DFT results

Q: What does DFT-r2SCAN give for Mo3InTe3 (P63/m) (+3% biaxial strain in the (0001) plane)?
A: The strain along the (0001) plane normal is -0.557 %.

Task: estimate the DFT-PBEsol result for La2IrCuSb4 (P-4m2, tetragonal).
Answer: enthalpy of formation -0.70 eV per atom

Q: What does PET-OMat-S (machine-learned potential) give for In3GaAl2N6 (P3m1)?
A: The G_VRH is 75.21 GPa, the VRH Young's modulus is 192.3 GPa, the C11 is 245.6 GPa, the C12 is 93.11 GPa, the C13 is 81.12 GPa and the C33 is 300.4 GPa.

Task: estimate the DFT-PBE result for alpha-silicon nitride (-1.2% strain applied along the [0001] axis).
Answer: energy difference ΔE with respect to the unstrained lattice 1.918 meV/atom and tension-positive uniaxial stress -4.678 GPa

Task: estimate the rev-vdW-DF2 result for a free-standing 2D crystal of ordered W0.5Mo0.5O3 (+1.5% uniaxial strain along the shortest lattice vector, other dimensions fixed).
Answer: CBM effective mass 0.48 mₑ

Q: What does DFT-PBEsol give for Li2F (P-3m1, trigonal) (+0.8% strain applied along the [11-20] axis)?
A: The computed bandgap is 0.00 eV.

Task: estimate the DFT-PBEsol result for ZnCdNi4O8 (F-43m, cubic).
Answer: density of electronic states g(E) within roughly 0.4 eV on either side of the Fermi level 0.528 states/eV per atom, spin polarisation near the Fermi level 73.72 % and highest spin magnetic moment among all atomic sites 0.723 μ_B

Q: What does rev-vdW-DF2 give for GaCBr (P-3m1, trigonal)?
A: The enthalpy of formation is -0.05 eV per atom.

Task: estimate the GW (G0W0@PBE) result for InAlN2 (P3m1) (-1% uniaxial strain along [0001]).
Answer: computed bandgap 1.85 eV
In experiments on Al0.5In0.5N (alloy, wurtzite, P63mc), the optical gap is 2.56 eV (film, sputtered on sapphire, degenerate n-type 10^20-10^21 cm-3, Burstein-Moss shifted).

Q: What does LAK give for WMoNi2 (Pmm2) (+1.6% biaxial strain in the (100) plane, other dimensions held) (remark: doubtful)?
A: The average vF is 3.347 10⁵ m/s.

Q: What does vdW-DF give for Li2RhAl (F-43m, cubic)?
A: The average volume per atom is 14.1 Å^3/atom.
In the lab, Li2RhAl (F-43m) shows a volume of 13.57 Å³/atom (diffraction).

Q: What does DFT-PBEsol give for BiTe3 (R3m, rhombohedral)?
A: The enthalpy of formation is 0.03 eV per atom.

Task: estimate the DFT-PBEsol result for In4Ga3PAs6 (R3m, rhombohedral).
Answer: average volume per atom 26.0 Å^3/atom

Task: estimate the PBE+D3(BJ) result for Nb2WReS8 (P3m1, trigonal).
Answer: density of electronic states g(E) within roughly 0.4 eV on either side of the Fermi level 0.510 states/eV per atom, spin polarisation near the Fermi level 6.34 % and highest spin magnetic moment among all atomic sites 0.448 μ_B

Q: What does optB88-vdW give for Ru4Ge3C (R3, rhombohedral) (+0.5% strain applied along the [0001] axis) (remark: doubtful: the gap is so narrow that the bands may be crossed or inverted)?
A: The computed Eg (direct) is 0.169 eV.

Task: estimate the DFT-r2SCAN result for LiBiGe2O6 (P4/mmm, tetragonal) (P = 9 GPa).
Answer: computed bandgap 2.23 eV

Q: What does DFT-r2SCAN give for B2 NiMn (Pm-3m, cubic)?
A: The net spin moment is 2.39 Bohr magnetons per atom.

Q: What does SevenNet-l3i5 (machine-learned potential) give for Sc2InN3 (I4/mmm, tetragonal)?
A: The average volume per atom is 12.0 Å^3/atom.

Q: What does DFT-PBE give for HfZrGeSiO8 (I-4, tetragonal) (+1.6% equibiaxial strain in (001)) (remark: doubtful)?
A: The mh* (harmonic average over directions) is 1.571 mₑ.

Task: estimate the DFT-PBEsol result for L11 CoPt.
Answer: crystallographic density Dx 16.16 g/cm3, mean NN distance 2.622 angstrom, unit cell dimension a 2.664 angstrom, cell length c 12.74 angstrom and shortest interatomic distance involving Pt 2.622 angstrom
Measurements on CoPt (phase not stated) find a density of 15.7 g/cm³ (X-ray density).

Q: What does MACE-MPA-0 (machine-learned potential) give for ScGaO3 (R32, rhombohedral)?
A: The average volume per atom is 11.0 Å^3/atom.

Q: What does DFT-r2SCAN give for ordered Sn0.25Si0.75O2 (C2/m, monoclinic)?
A: The CBM effective mass is 0.39 mₑ.

Q: What does DFT-PBEsol give for InAlO3 (P63/mmc, hexagonal) (+0.5% strain applied along the [0001] axis)?
A: The softest optical mode frequency at q = 0 (negative if unstable) is 90.47 cm-1, the mean clamped-ion dielectric constant is 3.959, the mean long-wavelength refractive index is 1.990 and the birefringence (ne − no) is -0.050.

Q: What does DFT-PBEsol give for LiH (Fm-3m) (-2.4% biaxial strain in the (111) plane)?
A: The average volume per atom is 7.5 Å^3/atom.
When unstrained LiH (Fm-3m) is measured, the volume is 8.45 Å³/atom (diffraction).